First-principles data

Q: What does HISS give for the (101) surface of Pd5Ni (space group P4/mmm) (5.3 Å film)?
A: The magnetic moment is 0.61 μ_B/atom.

Q: What does HSE06 give for Co<sub>2</sub>Cu<sub>5</sub> (100) (space group C2/m) (8.2 Å thick) (remark: doubtful: the cells may be in different spin or electronic states, so their differences needn't come from the stated change)?
A: The magnetic moment is 0.57 μ_B/atom.

Task: estimate the PBEsol result for Co<sub>3</sub>NiAl<sub>3</sub> (space group R3m).
Answer: magnetic moment 0.38 μ_B/atom

Q: What does PBEsol give for GdCuS<sub>2</sub> (100) (space group P2<sub>1</sub>/c) (12.5 Å thick)?
A: The magnetic moment is 1.75 μ_B/atom.

Task: estimate the HSE06 result for orthorhombic perovskite sodium iron trifluoride (100) (8.5 Å thick).
Answer: magnetic moment 0.80 μ_B/atom

Q: What does r²SCAN+rVV10 give for the (10-10) surface of MnFeAs (space group P-62m) (21.4 Å film)?
A: The magnetic moment is 1.70 μ_B/atom.

Q: What does r2SCAN give for FeNiB<sub>2</sub> (010) (space group P2<sub>1</sub>/m) (9.0 Å thick)?
A: The magnetic moment is 0.33 μ_B/atom.

Q: What does PBEsol give for Rb<sub>2</sub>VCl<sub>4</sub>Br<sub>2</sub> (101) (space group I4/mmm) (11.5 Å thick)?
A: The magnetic moment is 0.11 μ_B/atom.

Task: estimate the r2SCAN result for the (100) surface of CrFeCo2 (space group I-4m2) (6.9 Å film) (remark: doubtful).
Answer: magnetic moment 1.52 μ_B/atom

Q: What does HISS give for XA-type Mn<sub>2</sub>CoGa (remark: doubtful: the run may have ended in a false, metastable or unconverged electronic or spin state)?
A: The magnetic moment is 2.05 μ_B/atom.
Measurements on it find a saturation moment per atom of 0.495 μB (polycrystal, 5 K, SQUID).

Task: estimate the r2SCAN result for InMnF<sub>3</sub> (space group C2/m) (remark: not the ground state).
Answer: magnetic moment 1.00 μ_B/atom

Task: estimate the LDA result for HfTiZr<sub>4</sub>Ga<sub>4</sub> (space group P4/m).
Answer: magnetic moment 0.11 μ_B/atom